First-principles data

Q: What does PBE+U give for Ba2TiVO6 (space group C2/c)?
A: The length of lattice vector a is 9.877 Å, the cell length b is 5.711 Å, the unit-cell edge length c is 9.879 Å and the angle β between the conventional lattice vectors a and c is 109.6 deg.

Task: estimate the PBE+U result for AgMnOF3 (space group P21).
Answer: length of lattice vector a 5.442 Å, cell length b 4.904 Å, unit-cell edge length c 6.213 Å and angle β between the conventional lattice vectors a and c 105.2 deg

Q: What does PBE give for AgCuNiSn (space group Pmm2) (+3% uniaxial strain parallel to [001])?
A: The length of lattice vector a is 4.415 Å, the cell length b is 5.427 Å, the unit-cell edge length c is 5.266 Å, the density is 9.180 g cm⁻³, the average nearest-neighbor distance ⟨dNN⟩ is 2.680 Å and the shortest center-to-vertex distance in the Cu coordination polyhedron is 2.687 Å.

Task: estimate the r²SCAN result for HfZr3O8 (space group R-3m).
Answer: length of lattice vector a 3.590 Å, unit-cell edge length c 35.17 Å, density 7.360 g cm⁻³ and average nearest-neighbor distance ⟨dNN⟩ 2.191 Å

Q: What does PBEsol give for SnGe (space group I-4m2)?
A: The length of lattice vector a is 5.444 Å, the unit-cell edge length c is 3.037 Å, the density is 7.059 g cm⁻³, the average nearest-neighbor distance ⟨dNN⟩ is 2.826 Å, the shortest center-to-vertex distance in the Sn coordination polyhedron is 2.826 Å and the largest Sn–ligand distance in the first coordination shell is 3.037 Å.

Task: estimate the PBEsol result for Ba4HfO6 (space group R-3c) (+1.5% uniaxial strain parallel to [0001]).
Answer: length of lattice vector a 10.28 Å, unit-cell edge length c 13.04 Å, density 6.873 g cm⁻³, average nearest-neighbor distance ⟨dNN⟩ 2.349 Å, shortest center-to-vertex distance in the Hf coordination polyhedron 2.117 Å and largest Hf–ligand distance in the first coordination shell 2.117 Å

Task: estimate the LDA result for MgTiO3 (space group P4mm) (5 GPa).
Answer: length of lattice vector a 3.648 Å, unit-cell edge length c 4.151 Å, density 3.611 g cm⁻³, average nearest-neighbor distance ⟨dNN⟩ 1.857 Å, shortest center-to-vertex distance in the Ti coordination polyhedron 1.724 Å and largest Ti–ligand distance in the first coordination shell 1.724 Å
Experimentally, MgTiO3 (R-3) at ambient pressure has a density of 3.91 g/cm³ (298 K).

Q: What does PBEsol give for WNb6 (space group Fmmm) (-1.2% uniaxial strain along [100])?
A: The length of lattice vector a is 3.206 Å, the cell length b is 4.575 Å, the unit-cell edge length c is 32.59 Å, the density is 10.30 g cm⁻³, the average nearest-neighbor distance ⟨dNN⟩ is 2.778 Å and the shortest center-to-vertex distance in the W coordination polyhedron is 2.757 Å.

Task: estimate the rVV10 result for GaB3N2As2 (space group Pmm2).
Answer: length of lattice vector a 3.184 Å, cell length b 6.660 Å, unit-cell edge length c 5.540 Å, density 3.958 g cm⁻³ and average nearest-neighbor distance ⟨dNN⟩ 1.646 Å

Task: estimate the PBE result for LaYTa2O8 (space group C2) (+1.5% equibiaxial strain in (001)).
Answer: length of lattice vector a 7.273 Å, cell length b 11.49 Å, unit-cell edge length c 5.170 Å, density 7.339 g cm⁻³, average nearest-neighbor distance ⟨dNN⟩ 1.980 Å and shortest center-to-vertex distance in the O coordination polyhedron 1.869 Å

Q: What does PBEsol give for MgLaScO4 (space group I4mm) (2 GPa)?
A: The length of lattice vector a is 3.784 Å, the unit-cell edge length c is 11.69 Å, the density is 5.404 g cm⁻³, the average nearest-neighbor distance ⟨dNN⟩ is 1.969 Å, the shortest center-to-vertex distance in the Sc coordination polyhedron is 2.009 Å and the largest Sc–ligand distance in the first coordination shell is 2.009 Å.

Q: What does PBEsol give for Nb6AsP5 (space group Imm2) (+2.4% uniaxial strain parallel to [010])?
A: The length of lattice vector a is 3.315 Å, the cell length b is 10.24 Å, the unit-cell edge length c is 11.27 Å, the density is 6.837 g cm⁻³, the average nearest-neighbor distance ⟨dNN⟩ is 2.523 Å and the shortest center-to-vertex distance in the Nb coordination polyhedron is 2.494 Å.

Q: What does rev-vdW-DF2 give for PtPdSe4 (space group P21/c) (0.5 GPa)?
A: The length of lattice vector a is 5.790 Å, the cell length b is 5.920 Å, the unit-cell edge length c is 7.672 Å, the density is 7.798 g cm⁻³, the average nearest-neighbor distance ⟨dNN⟩ is 2.447 Å and the shortest center-to-vertex distance in the Se coordination polyhedron is 2.439 Å.

Q: What does rev-vdW-DF2 give for CuBiNCl (space group R3m)?
A: The length of lattice vector a is 3.535 Å, the unit-cell edge length c is 19.57 Å, the density is 7.573 g cm⁻³ and the average nearest-neighbor distance ⟨dNN⟩ is 2.368 Å.

Task: estimate the PBE result for MgZn4O5 (space group R3m) (+3% equibiaxial strain in (0001)).
Answer: length of lattice vector a 3.370 Å, unit-cell edge length c 39.09 Å, density 4.740 g cm⁻³, average nearest-neighbor distance ⟨dNN⟩ 2.011 Å, shortest center-to-vertex distance in the Mg coordination polyhedron 2.001 Å and largest Mg–ligand distance in the first coordination shell 2.025 Å

Task: estimate the PBEsol result for Cs3Rb2Br2I3 (space group I4/mmm) (+2.4% uniaxial strain along [001]).
Answer: length of lattice vector a 5.182 Å, unit-cell edge length c 37.59 Å, density 3.653 g cm⁻³, average nearest-neighbor distance ⟨dNN⟩ 3.637 Å, shortest center-to-vertex distance in the Rb coordination polyhedron 3.595 Å and largest Rb–ligand distance in the first coordination shell 3.900 Å

Task: estimate the r²SCAN result for InGaAs2 (space group P3m1) (+0.75% equibiaxial strain in (11-20)).
Answer: length of lattice vector a 4.170 Å, unit-cell edge length c 6.915 Å, density 5.366 g cm⁻³, average nearest-neighbor distance ⟨dNN⟩ 2.515 Å, shortest center-to-vertex distance in the In coordination polyhedron 2.599 Å and largest In–ligand distance in the first coordination shell 2.661 Å

Q: What does PBEsol give for PdMg (space group P4/mmm)?
A: The length of lattice vector a is 3.034 Å, the unit-cell edge length c is 3.367 Å, the density is 7.006 g cm⁻³ and the average nearest-neighbor distance ⟨dNN⟩ is 2.727 Å.
In experiments on it, a = 3.03 Å (CuAu I type (L1_0), primitive tetragonal cell).

Task: estimate the PBE result for In2V2O3S3 (space group C2) (-0.8% equibiaxial strain in (001)).
Answer: length of lattice vector a 10.74 Å, cell length b 5.714 Å, unit-cell edge length c 6.290 Å, density 4.676 g cm⁻³, average nearest-neighbor distance ⟨dNN⟩ 2.143 Å and shortest center-to-vertex distance in the O coordination polyhedron 1.884 Å

Task: estimate the rev-vdW-DF2 result for Pb2Ga2Te5 (space group P-3m1).
Answer: length of lattice vector a 4.298 Å, unit-cell edge length c 16.84 Å, density 7.344 g cm⁻³, average nearest-neighbor distance ⟨dNN⟩ 3.011 Å, shortest center-to-vertex distance in the Te coordination polyhedron 2.838 Å and largest Te–ligand distance in the first coordination shell 3.212 Å

Task: estimate the PBE result for TaWCo4 (space group F-43m) (FM).
Answer: length of lattice vector a 6.675 Å, density 13.41 g cm⁻³ and average nearest-neighbor distance ⟨dNN⟩ 2.492 Å

Q: What does PBE give for K4Na4SiGe3As8 (space group C2) (-2.4% equibiaxial strain in (001))?
A: The length of lattice vector a is 9.202 Å, the cell length b is 12.62 Å, the unit-cell edge length c is 9.741 Å, the density is 3.214 g cm⁻³, the average nearest-neighbor distance ⟨dNN⟩ is 2.737 Å and the shortest center-to-vertex distance in the As coordination polyhedron is 2.398 Å.

Q: What does PBE give for InCrO3 (space group Pna21) (+0.8% equibiaxial strain in (100))?
A: The length of lattice vector a is 5.381 Å, the cell length b is 5.330 Å, the unit-cell edge length c is 7.680 Å, the density is 6.477 g cm⁻³, the average nearest-neighbor distance ⟨dNN⟩ is 2.032 Å and the shortest center-to-vertex distance in the In coordination polyhedron is 2.161 Å.

Q: What does PBE+U give for GdPt9Cd2 (space group P4/mbm)?
A: The length of lattice vector a is 9.039 Å and the unit-cell edge length c is 5.328 Å.

Q: What does PBE+U give for NaLiCr2O4 (space group P2)?
A: The length of lattice vector a is 5.207 Å, the cell length b is 2.992 Å, the unit-cell edge length c is 5.447 Å and the angle β between the conventional lattice vectors a and c is 108.7 deg.

Task: estimate the PBEsol result for CaZrNi2Pb (space group Cmmm) (at 2 GPa).
Answer: length of lattice vector a 9.935 Å, cell length b 10.48 Å, unit-cell edge length c 3.479 Å, density 8.357 g cm⁻³, average nearest-neighbor distance ⟨dNN⟩ 2.660 Å and average of the 9 shortest interatomic distances from the Ni site 2.753 Å

Q: What does r²SCAN give for C54-TiSi2 (3 GPa)?
A: The length of lattice vector a is 4.752 Å, the cell length b is 8.173 Å, the unit-cell edge length c is 8.476 Å, the density is 4.199 g cm⁻³, the average nearest-neighbor distance ⟨dNN⟩ is 2.515 Å and the shortest center-to-vertex distance in the Si coordination polyhedron is 2.506 Å.
In experiments on TiSi2 (Fddd), a = 4.8, b = 8.27, c = 8.55 Å (quoted from Rosenkranz and Frommeyer, on the paper's own axes). In experiments on TiSi2 (orthorhombic, Fddd) at ambient pressure, the density is 3.9 g/cm³.

Q: What does PBE+U give for CsRb2VF7 (space group P4/mbm)?
A: The length of lattice vector a is 8.448 Å and the unit-cell edge length c is 6.018 Å.

Q: What does PBEsol give for AgCu2Sn (space group Pmn21) (+1% biaxial strain in the (001) plane)?
A: The length of lattice vector a is 4.482 Å, the cell length b is 5.075 Å, the unit-cell edge length c is 5.462 Å, the density is 9.455 g cm⁻³, the average nearest-neighbor distance ⟨dNN⟩ is 2.708 Å and the shortest center-to-vertex distance in the Cu coordination polyhedron is 2.687 Å.

Task: estimate the PBE result for ScGaO3 (space group Pnma) (+0.75% uniaxial strain parallel to [001]).
Answer: length of lattice vector a 5.365 Å, cell length b 7.597 Å, unit-cell edge length c 5.093 Å, density 5.205 g cm⁻³, average nearest-neighbor distance ⟨dNN⟩ 2.007 Å and shortest center-to-vertex distance in the Ga coordination polyhedron 1.968 Å

Q: What does LDA give for SnSi2O6 (space group C2) (-1% uniaxial strain along [100])?
A: The length of lattice vector a is 8.945 Å, the cell length b is 4.780 Å, the unit-cell edge length c is 5.631 Å, the density is 3.737 g cm⁻³, the average nearest-neighbor distance ⟨dNN⟩ is 1.654 Å and the shortest center-to-vertex distance in the Si coordination polyhedron is 1.615 Å.

Task: estimate the PBEsol result for HfZr3Ti2N6 (space group P-3m1) (+2% uniaxial strain parallel to [11-20]).
Answer: length of lattice vector a 3.146 Å, unit-cell edge length c 15.24 Å, density 7.940 g cm⁻³, average nearest-neighbor distance ⟨dNN⟩ 2.188 Å, shortest center-to-vertex distance in the N coordination polyhedron 2.141 Å and largest N–ligand distance in the first coordination shell 2.292 Å